First-principles data

When LiBaP [P63/mmc] is calculated with evGW0@r2SCAN, the computed smallest direct gap is 1.844 eV.
We ran PBEsol on Al2PSb [P3m1] (-1.5% uniaxial strain along [11-20]) and found that its computed smallest direct gap is 0.165 eV.
We ran HSE06 on caesium silver bismuth chloride double perovskite [Fm-3m] and found that its computed smallest direct gap is 3.859 eV.
We ran GW (G0W0@HSE06) on RbNaMgO2 [C2/c] ((001)-plane biaxial strain: -1.5%) and found that its computed smallest direct gap is 5.559 eV.
When Zn3SeTe2 [P-4m2] is calculated with PBEsol, the computed smallest direct gap is 0.985 eV.
We ran HLE17 on carborundum [P3m1] and found that its computed smallest direct gap is 3.750 eV. In the lab, SiC (3C, F-43m) shows a smallest direct gap of 6.0 eV (298 K).
When Rb2NaP [P63/mmc] ((0001) in-plane biaxial strain of +1.5%, no out-of-plane cell relaxation) is calculated with r2SCAN, the computed smallest direct gap is 0.602 eV.
When Sc2Ga3N5 [Imm2] (at the lattice parameters of Sc2Al3N5) is calculated with TPSSh, the computed smallest direct gap is 3.298 eV.
When InAlP2 [P3m1] (uniaxial [0001] strain of -0.75%) is calculated with HSE06, the computed smallest direct gap is 2.449 eV. Experiment gives Al0.5In0.5P (alloy, F-43m) a smallest direct gap of 2.61 eV (film, 6e+17 carriers per cm³, p-type cladding layer in laser structure, photoreflectance).
When Na2AuH5 [I4mm] is calculated with CAM-B3LYP, the computed smallest direct gap is 5.652 eV.
When zinc-blende GaSb [F-43m] (+2.4% biaxial strain in the (111) plane) is calculated with sX-LDA (remark: doubtful: the gap is so narrow that the bands may be crossed or inverted), the computed smallest direct gap is 0.182 eV. As measured, unstrained GaSb (cubic, F-43m) has a band gap of 0.7 eV (300 K).
When GeSi5N8 [F-43m] (uniaxial [111] strain of -1.6%) is calculated with RS-DDH, the computed smallest direct gap is 4.970 eV.
We ran HSE06 on BaCa2Sb2 [P-3m1] and found that its computed smallest direct gap is 2.181 eV and its directionally averaged hole effective mass (harmonic mean) is 0.478 m_0.
When tristrontium diphosphide [P-3m1] is calculated with PBEsol, the computed smallest direct gap is 1.105 eV.
We ran evGW0@r2SCAN on KInCl3 [R3] and found that its computed smallest direct gap is 4.938 eV.
When Zr2TiS3Se3 [R3] is calculated with HSEsol, the computed smallest direct gap is 1.453 eV.
When YScIn2N4 [P4mm] ((001)-plane biaxial strain: +1%) is calculated with HISS, the computed smallest direct gap is 2.338 eV, the E_strained − E_unstrained is 2.405 meV/atom and the ⟨σ_∥⟩ (tension positive) is 3.012 GPa.
We ran MS1 on In5PAs4 [I-4m2] (remark: doubtful: the gap is so narrow that the bands may be crossed or inverted) and found that its computed smallest direct gap is 0.038 eV.
We ran DD-RSH-CAM on ZnIn2SiO6 [R-3] and found that its computed smallest direct gap is 4.797 eV.
When magnesium telluride [P42/mnm] is calculated with r2SCAN+D3(BJ), the computed smallest direct gap is 3.098 eV. Measurements on MgTe (F-43m) find a band gap of 3.5 eV (quoted in the Experimental column of Table 1).
When gallium monosulfide [R-3m] (uniaxial [0001] strain of -1.5%) is calculated with evGW@r2SCAN, the computed smallest direct gap is 3.152 eV. In the lab, GaS (3-layer polytype, R-3m) shows a band gap of 2.55 eV (film, room-temperature photoluminescence).
When MgCd4O5 [I-4] (uniaxial [001] strain of -1.5%) is calculated with PBEsol0+SOC, the computed smallest direct gap is 2.237 eV, the E_strained − E_unstrained is 0.318 meV/atom and the longitudinal stress in uniaxial tension (+) or compression (−) is -0.440 GPa.
When AlB2N3 [I-4m2] ((110)-plane biaxial strain: +1.5%) is calculated with LDA, the computed smallest direct gap is 3.541 eV.
When Al4N3P [Pm] (+3% biaxial strain in the (001) plane) is calculated with r2SCAN, the computed smallest direct gap is 1.113 eV.